Simulation summary

| Compound | Symmetry | System | Functional | Remark | Result | expt. |
|---|---|---|---|---|---|---|
| CuAl8 | I4/mmm | - | HSE | - | V/N 16 A^3/atom | - |
| CaGeS2O8 | R-3m | - | r²SCAN | doubtful | CBM effective mass 0.96 mₑ | - |
| RuK2H6 | P-3m1 | - | HSE12s | - | threshold energy for strong absorption (10 per micrometer) 2.527 eV; optical reflectivity at a wavelength of 589 nm 19.65 %; refractive index at 589 nm 2.591; k at 589 nm 0.044; refractive index at 193 nm 2.275; k at 193 nm 1.275 | - |
| SiCl4 (silicon(IV) chloride) | I-43m | 0.5 GPa | MN15-L | - | hole effective mass mh* harmonically averaged over directions 2.143 mₑ | - |
| ScNaTe2 | R-3m | at the lattice parameters of NaLuTe2 | r²SCAN | - | modulus of rigidity (Hill average) 19.02 GPa; isotropic Young's modulus in the Voigt–Reuss–Hill (VRH) scheme 46.29 GPa; elastic tensor component C11 62.69 GPa; elastic tensor component C12 14.19 GPa; elastic tensor component C13 13.22 GPa | - |
| NpS2 | P4/nmm | - | WC | - | total magnetic moment per atom 1.2 μB per atom | - |
| ZnPbS2 | P3m1 | 2 GPa | GGA-PBEsol | - | hole effective mass mh* harmonically averaged over directions 0.524 mₑ | - |
| TaP (tantalum monophosphide) | I41md | - | LDA | - | V/N 15 A^3/atom | - |
| Ni2CoFe4 | Fmm2 | biaxially strained by +3% in the (001) plane | r²SCAN | - | total magnetic moment per atom 2.0 μB per atom | - |
| ordered Ga0.6Al0.4P0.8Sb0.2 | R3m | - | HSE | - | calculated band gap Eg 0.7 eV | - |
| YTiTaO6 (yttrium titanium tantalum oxide) | P-31c | - | SevenNet-l3i5 (machine-learned potential) | - | formation energy from the elements -3.2 eV per atom | - |
| Al5Cu6Ti | Cmmm | - | r2SCAN+rVV10+SOC | - | formation energy from the elements -0.2 eV per atom | - |
| HgFeO | C2/m | alternating spin-up and spin-down (010) planes | GGA-PBEsol | doubtful: the cells may differ in a second way, such as a distortion that only some of them made, so their differences needn't come from the stated change | density 9.586 g/cm3; ⟨dNN⟩ 2.119 Å | - |
| Hg2BeTe3 | Cmc21 | - | GGA-PBEsol | - | wavenumber of the lowest-lying optical phonon at the Brillouin zone centre (negative if imaginary) 23.91 cm^-1; threshold energy for strong absorption (10 per micrometer) 1.730 eV; optical reflectivity at a wavelength of 589 nm 45.43 %; refractive index at 589 nm 4.665; refractive index at 193 nm 1.235; k at 193 nm 2.212 | - |
| As2S3 (diarsenic trisulfide) | P-1 | +1% strain applied along the [010] axis | r2SCAN+D3(BJ) | - | V/N 25 A^3/atom | unstrained As2S3 (P-1): volume = 24.42 Å³/atom (diffraction) |
| Li2ZnSiO4 (lithium zinc orthosilicate) | C2/m | - | rigid-ion Morse (force field) | - | modulus of rigidity (Hill average) 78.83 GPa; isotropic Young's modulus in the Voigt–Reuss–Hill (VRH) scheme 201.9 GPa; Poisson's ratio from the Hill-averaged bulk and shear moduli 0.281; speed of sound (longitudinal, polycrystalline) 7.797 km s⁻¹; transverse sound velocity vt of the polycrystalline aggregate 4.304 km s⁻¹; θD from elastic constants 703.6 K | - |